DFT results

We ran GW (G0W0@PBE) on cesium palladium chloride (Cs2PdCl6) [Fm-3m, No. 225] and found that its calculated Eg is 3.75 eV.

When Sn3GeSi2N8 [Pm, No. 6] is calculated with HSE06@PBE, the calculated Eg is 2.28 eV.

Experimentally, In0.5Al0.5P (alloy, F-43m) has a smallest direct gap of 2.69 eV (film, 5 K). When ordered In0.5Al0.5P [Pmn2_1, No. 31] is calculated with PW91, the calculated Eg is 1.56 eV.

In experiments on unstrained LiF (Fm-3m), the band gap is 14.2 eV. We ran DFT (PBEsol) on wurtzite LiF [P63mc] (+2% biaxial strain in the (0001) plane) and found that its calculated Eg is 7.44 eV.

We ran HSE03 on Cd2HgS2Se [P3m1] and found that its calculated Eg is 0.77 eV.

When ordered MnGa0.6Al0.4 [C2/m, No. 12] (no spin) is calculated with DFT-LDA, the calculated Eg is 0.00 eV.

We ran DFT (PBEsol) on the Pt-Pd-Cd compound PtPd2Cd [C2/m, No. 12] (+2.25% biaxial strain in the (100) plane) and found that its calculated Eg is 0.00 eV.

When magnesium manganese telluride (MgMnTe2) [P-4m2, No. 115] (+2.4% uniaxial strain along [001]) is calculated with DFT (PBE), the calculated Eg is 1.73 eV.

We ran DFT (PBE) on hafnium zirconium titanium nitride (HfZrTiN3) [P3m1, No. 156] (+3% biaxial strain in the (0001) plane) and found that its calculated Eg is 0.00 eV.

We ran DFT (PBEsol) on BaCaAsI [Pmm2, No. 25] and found that its calculated Eg is 0.52 eV.

We ran GFN1-xTB (tight binding) on W2Mo2S7Te [P3m1, No. 156] (+1.5% biaxial strain in the (0001) plane) and found that its calculated Eg is 0.21 eV.

When cesium potassium magnesium selenide (CsKMgSe2) [P-4m2, No. 115] is calculated with PBE0@PBE, the calculated Eg is 3.19 eV.